* TiZrMoIr (space group F-43m): PBEsol elastic constant C44 72.98 GPa, Drude plasma energy (mean over directions) 5.150 eV, resistivity times mean free path, ρλ (mean over directions) 8.006 10⁻¹⁶ Ω m², Poisson's ratio (Hill average) 0.316, longitudinal speed of sound in a polycrystal 5.399 km/s, transverse speed of sound in a polycrystal 2.799 km/s
* MgSiO3 (space group R32): rigid-ion Morse (force field) elastic constant C44 46.17 GPa, Poisson's ratio (Hill average) 0.343, longitudinal speed of sound in a polycrystal 9.273 km/s, transverse speed of sound in a polycrystal 4.532 km/s, elastic Debye temperature 725.9 K; vs experiment: MgSiO3 (Pbca): Poisson's ratio 0.215 (295 K, Voigt-Reuss-Hill average of measured elastic constants); MgSiO3 (orthorhombic): longitudinal speed of sound 8.078 km/s (single crystal, 298 K, Hill average from single-crystal elastic constants, Brillouin scattering); MgSiO3 (perovskite, Pnma): transverse speed of sound 6.49 km/s (298 K, ultrasonic); MgSiO3 (phase not stated): Debye temperature 710 K
* tetragonal Fe₂Ni₃Cu intermetallic (space group P4/mmm, no. 123): EAM (force field) elastic constant C44 102.2 GPa, Poisson's ratio (Hill average) 0.311, longitudinal speed of sound in a polycrystal 5.063 km/s, transverse speed of sound in a polycrystal 2.651 km/s, elastic Debye temperature 392.7 K
* tetragonal potassium lithium zinc telluride (KLiZnTe₂) (space group I4̄m2, no. 119): PET-OMat-S (machine-learned potential) elastic constant C44 4.01 GPa, Poisson's ratio (Hill average) 0.318, longitudinal speed of sound in a polycrystal 2.736 km/s, transverse speed of sound in a polycrystal 1.415 km/s, elastic Debye temperature 152.7 K